Calculated properties

Calculations on ordered Hf₀.₅Zr₀.₅O₂ (space group I4̄m2) (+1.5% biaxial strain in the (001) plane) with r2SCAN yield a lattice parameter along the a axis of 4.056 Å, a length of lattice vector c of 10.41 Å, a density ρ of 6.473 g/cm^3, a mean NN distance of 2.084 Å, a minimum first-shell coordination distance d_min of O of 2.078 Å and a largest O–ligand distance in the first coordination shell of 2.147 Å.
Calculations on Se₃Y₂ (space group C2/m) with HSE06 yield a lattice parameter along the a axis of 7.095 Å, a lattice parameter b of 12.27 Å, a length of lattice vector c of 7.039 Å, a density ρ of 4.768 g/cm^3, a mean NN distance of 2.840 Å and a cell angle beta (conventional cell) of 109.5 °. Experiment gives Se3Y2 (Fddd) a density of 5.13 g/cm³.
Calculations on CdRh₅ (space group P4/mmm) (-1.2% uniaxial strain along [110]) with r2SCAN yield a lattice parameter along the a axis of 2.725 Å, a length of lattice vector c of 11.70 Å, a density ρ of 11.98 g/cm^3, a mean NN distance of 2.661 Å, a minimum first-shell coordination distance d_min of Rh of 2.638 Å and a largest Rh–ligand distance in the first coordination shell of 2.889 Å.
With HSE06, we obtain for YCuSTe (space group R-3m) a lattice parameter along the a axis of 4.409 Å, a length of lattice vector c of 33.91 Å, a density ρ of 5.448 g/cm^3 and a mean NN distance of 2.658 Å.
Calculations on Ca₂MgO₃ (space group P3̄m1) with HSE06 yield a lattice parameter along the a axis of 3.265 Å, a length of lattice vector c of 8.014 Å, a density ρ of 3.422 g/cm^3 and a mean NN distance of 2.289 Å.
With r2SCAN, we obtain for B₄YZr (space group P6/mmm) a lattice parameter along the a axis of 3.219 Å, a length of lattice vector c of 7.449 Å, a density ρ of 5.549 g/cm^3 and a mean NN distance of 2.116 Å.
With r2SCAN, we obtain for GaIn₃Mg₂O₈ (space group R3̄m) (-3.6% biaxial strain in the (11-20) plane) a lattice parameter along the a axis of 6.138 Å, a length of lattice vector c of 14.57 Å, a density ρ of 5.993 g/cm^3, a mean NN distance of 2.012 Å, a minimum first-shell coordination distance d_min of O of 1.919 Å and a largest O–ligand distance in the first coordination shell of 2.170 Å.
Calculations on MoS₃SeW (space group P3m1) (+2.4% uniaxial strain along [0001]) with r²SCAN+D3(BJ) yield a lattice parameter along the a axis of 3.199 Å, a length of lattice vector c of 12.82 Å, a density ρ of 6.650 g/cm^3, a mean NN distance of 2.427 Å, a minimum first-shell coordination distance d_min of Se of 2.521 Å and a largest Se–ligand distance in the first coordination shell of 2.521 Å.
With r2SCAN, we obtain for delafossite AgAlO₂ (space group R3̄m) (at 12 GPa) a lattice parameter along the a axis of 2.813 Å, a length of lattice vector c of 18.12 Å, a density ρ of 6.693 g/cm^3, a mean NN distance of 1.929 Å, a minimum first-shell coordination distance d_min of Ag of 2.068 Å and a largest Ag–ligand distance in the first coordination shell of 2.068 Å. When AgAlO2 (3-layer polytype, R-3m) at ambient pressure is measured, a = 2.887, c = 18.316 Å (powder XRD).
Calculations on PtNiCu2 (space group P4/mmm) with r2SCAN yield a lattice parameter along the a axis of 3.637 Å, a length of lattice vector c of 3.702 Å, a density ρ of 12.92 g/cm^3, a mean NN distance of 2.572 Å and a smallest separation between any platinum atom and another atom of 2.572 Å.
With r2SCAN, we obtain for TiPd6In (space group P4/mmm) a lattice parameter along the a axis of 3.946 Å, a length of lattice vector c of 7.892 Å, a density ρ of 10.82 g/cm^3 and a mean NN distance of 2.745 Å.
With r2SCAN, we obtain for Cu2ZnSnS4 (space group I-42m) a lattice parameter along the a axis of 5.404 Å, a length of lattice vector c of 10.85 Å, a density ρ of 4.604 g/cm^3, a mean NN distance of 2.320 Å, a minimum first-shell coordination distance d_min of S of 2.296 Å and a largest S–ligand distance in the first coordination shell of 2.440 Å. When it is measured, a = 5.434, c = 10.856 Å (single crystal, single-crystal diffraction) and the density is 4.567 g/cm³ (kesterite, powder, X-ray density, X-ray diffraction).
Calculations on LaPd₄Zn (space group Cmmm) with r2SCAN yield a lattice parameter along the a axis of 5.552 Å, a lattice parameter b of 8.746 Å, a length of lattice vector c of 4.466 Å, a density ρ of 9.646 g/cm^3 and a mean NN distance of 2.669 Å.
With r2SCAN, we obtain for Nb₂O₅ (space group C2/m) (+1.6% uniaxial strain along [100]) a lattice parameter along the a axis of 8.471 Å, a lattice parameter b of 6.728 Å, a density ρ of 3.577 g/cm^3, a mean NN distance of 1.854 Å, a minimum first-shell coordination distance d_min of O of 1.818 Å and a largest O–ligand distance in the first coordination shell of 1.908 Å. As measured, unstrained Nb2O5 (phase not stated) has a density of 4.55 g/cm³.
With HSE06, we obtain for LiNa₂Sb (space group Fm3̄m) a lattice parameter along the a axis of 7.308 Å, a density ρ of 2.973 g/cm^3, a mean NN distance of 3.164 Å, an average nearest-neighbor distance around Li (CN = 8) of 3.164 Å and an average nearest-neighbor distance around Na (CN = 8) of 3.164 Å.
Calculations on ordered Ga₀.₄Al₀.₆N (space group Imm2) (at 10 GPa) with r2SCAN yield a lattice parameter along the a axis of 3.083 Å, a lattice parameter b of 15.42 Å, a length of lattice vector c of 4.350 Å, a density ρ of 4.665 g/cm^3, a mean NN distance of 1.872 Å and a minimum first-shell coordination distance d_min of N of 1.857 Å.